Simulation summary

Calculations on Ag2HgSnSTe3 [Cc] with PBEsol yield a B0 of 47 GPa.
With HSE06, we obtain for PbCuSeF [P4/nmm, No. 129] a calculated electronic band gap of 1.69 eV.
Calculations on C6H18Cl2N2Pd [C2/m, No. 12] with r2SCAN+rVV10 (remark: doubtful) yield a unit cell dimension b of 8.173 Å. Experiment gives it a = 8.929, b = 8.437, c = 7.542 Å (single crystal, 293 K, single-crystal X-ray diffraction, on the paper's own axes).
Calculations on CoPt5 [Amm2, No. 38] with EAM (force field) yield a Voigt–Reuss–Hill shear modulus of 63.42 GPa, a polycrystalline Young's modulus (Hill) of 175.7 GPa, a Voigt-Reuss-Hill Poisson ratio ν_VRH of 0.386, a longitudinal wave velocity of the polycrystalline aggregate of 4.146 km/s, a polycrystalline shear wave velocity of 1.790 km/s and a ΘD (elastic) of 247.1 K.
With PBEsol, we obtain for Cs5AuO2Te [P4/mmm, No. 123] (+1.5% axial strain along [001] at fixed cross-section) (remark: doubtful) an orientationally averaged effective hole mass (harmonic average) of 1.717 m_0.
Calculations on V3RhPt4 [Amm2, No. 38] with PET-OMat-S (machine-learned potential) yield a volume per atom of 14.4 A^3/atom.
Calculations on Ba2CaS3 [P-3m1, No. 164] with r2SCAN yield a B0 of 49 GPa.
With r2SCAN, we obtain for MgYPd4SnPb [C2/m] (at 20 GPa) an electronic density of states near the Fermi level (within about 0.4 eV) of 0.374 states/eV per atom.
Calculations on Cu2CdSiSe3Te [Cm] with HSE06 yield an electron effective mass m* of 0.13 m_0.
Calculations on CaAgBr4 [I4/mcm, No. 140] with PBEsol yield an E_f of -1.24 eV per atom.
With PBEsol, we obtain for ZrV2Te4 [C2/m, No. 12] (with the lattice vectors of TiV2Te4) a net spin moment of 0.33 Bohr magnetons per atom.
With HSE06, we obtain for CsAgO2 [Pmmm] a crystallographic density Dx of 5.681 g/cm^3, an average nearest-neighbour interatomic distance of 2.303 Å, a length of lattice vector a of 3.141 Å, a unit cell dimension b of 4.117 Å, a c of 6.165 Å and a mean bond length between the Cs site and its 10 nearest neighbours of 3.154 Å.